formula; space group; method; remark; highest optical phonon frequency at Γ [cm-1]; measured
tetragonal Bi₂O₂Se; #139; HSE; without LO-TO splitting; 438; -
trigonal Te; #152; GGA-PBEsol; "doubtful: it relaxed to a cell whose proportions differ from the given one's by over 8%; without LO-TO splitting"; 126; highest zone-centre phonon 142 cm⁻¹ (Raman)
orthorhombic InGa₃As₂Sb₂; #38; PET-MAD-S 1.6 (machine-learned potential); without LO-TO splitting; 233; -
Ta4Ru3Al; P4/mmm; PET-OMAD-S (machine-learned potential); without LO-TO splitting; 290; -